At the DFT-LDA level, a sheet of MnFeCl4 (space group C2/m) (1 layer) shows a density of states within about 0.2 eV of the Fermi level of 0.755 states/eV per atom, a spin polarisation near the Fermi level of -97.91 % and a largest spin moment on one atom of 4.482 μB.
According to GGA-PBEsol, neutral tin on the silicon site (SnSi) (site 4 of 4) in SnSi4C5 (space group No. 160) (40-atom supercell) has a mean outward shift of the defect site's first shell of neighbours of 0.172 Å and a largest shift of a host atom of 0.204 Å.
At the HSEsol level, an isolated sheet of HfZrS4 (space group No. 10) (1-layer) shows an electron affinity of 5.13 eV.
At the r²SCAN level, SnPtTe4(110) surface (space group No. 74) (thickness t = 11.4 Å) (remark: doubtful: it includes the strain energy of another functional's geometry) shows a surface energy of 0.33 J/m².
According to MACE-MPA-0 (machine-learned potential), InGaSc2O6 (space group No. 8) has an elastic Debye temperature of 445.3 K.
At the PET-OMat-S (machine-learned potential) level, CoPtGeSi (space group No. 26) shows a volume of 14.2 Å³ per atom.
According to GGA-PBEsol, a neutral vacancy on the sulfur sublattice (VS) in CaFeOS (space group No. 186) (32-atom supercell, referenced to the pure elements) (remark: not the ground state) has a formation energy of 3.32 eV.
According to PBE+D3(BJ), substitutional cadmium on the gallium site (CdGa) (site 1 of 3) in InGa3Se3S (space group No. 156) (16.7% Cd-doped) (remark: doubtful) has a net spin moment of the cell of 0.156 μB and a largest spin moment on one atom of 0.086 μB.
At the GGA-PBEsol level, L12 AgPd3 shows a bulk modulus of 180 GPa.
At the PBE+D3(BJ) level, Nb2SSe3 (space group No. 156) (remark: doubtful) shows a density of states within about 0.4 eV of the Fermi level of 0.703 states/eV per atom.
According to vdW-DF-C09, neutral carbon on the germanium site (CGe) in Si2CGe (space group No. 160) (biaxially strained by +0.5% in the (0001) plane (ordered-cell indices), supercell of 28 atoms, chemical potentials of the pure elements) (remark: doubtful: it includes the strain energy of another functional's geometry) has a formation energy of -0.81 eV.
According to GGA-PBEsol, a neutral vacancy on the cobalt sublattice (VCo) in Na2MnCoAs2 (space group No. 115) (24-atom supercell, referenced to the pure elements) (remark: doubtful) has a formation energy of 0.89 eV.
At the GGA-PBEsol level, Ag6SiSb (space group No. 25) shows a density of states within about 0.4 eV of the Fermi level of 0.253 states/eV per atom.
At the PBE+D3 level, the (11-20) surface of 2H-SiC (space group P63mc) (9.2 Å film, hydrogen-capped) shows an electron affinity of 2.26 eV.
According to revTPSS, substitutional cadmium on the gallium site (CdGa) (next to 1 As and 3 Sb) in InGa2SbAs2 (space group No. 156) (25% Cd-doped) has a density of states within about 0.4 eV of the Fermi level of 0.155 states/eV per atom.
At the GGA-PBEsol level, a thin film exposing the (111) face of ThTl3 (roughly 11 Å in thickness, outermost Th sites occupied by Lu) (remark: doubtful) shows a work function of 4.02 eV.
According to GGA-PBEsol, an isolated sheet of Ti2Sn2TeS3Se4 (remark: doubtful) has a work function of 5.73 eV.
At the GGA-PBEsol level, Ga5P2As3 (space group No. 8) shows a lowest optical phonon at the zone centre (negative if imaginary) of 70.00 cm⁻¹.
At the MACE-MPA-0 (machine-learned potential) level, ScCuTe2 (space group No. 156) shows a lowest optical phonon at the zone centre (negative if imaginary) of 68.05 cm⁻¹.
At the PBE+D3(BJ) level, an isolated sheet of SnO (space group No. 31) (1-layer) shows a cleavage energy of 0.39 J/m².
At the PET-OMat-S (machine-learned potential) level, MnFeNi2(100) surface (space group No. 119) (thickness t = 7.1 Å) shows a surface energy of 2.30 J/m².
According to GGA-PBE, In4SiGe3O14 (space group No. 166) has an elastic Debye temperature of 528.2 K.
At the HSE level, InAlP2 (space group Pmn21) shows a computed smallest direct gap of 2.294 eV. When In0.5Al0.5P (zincblende random alloy, F-43m) is measured, the smallest direct gap is 2.6 eV (film, low-temperature optical absorption).
According to r²SCAN, a neutral vacancy on the titanium sublattice (VTi) in HfTiN2 (space group No. 123) (32-atom supercell, referenced to the pure elements) (remark: doubtful: it includes the strain energy of another functional's geometry) has a formation energy of 2.09 eV.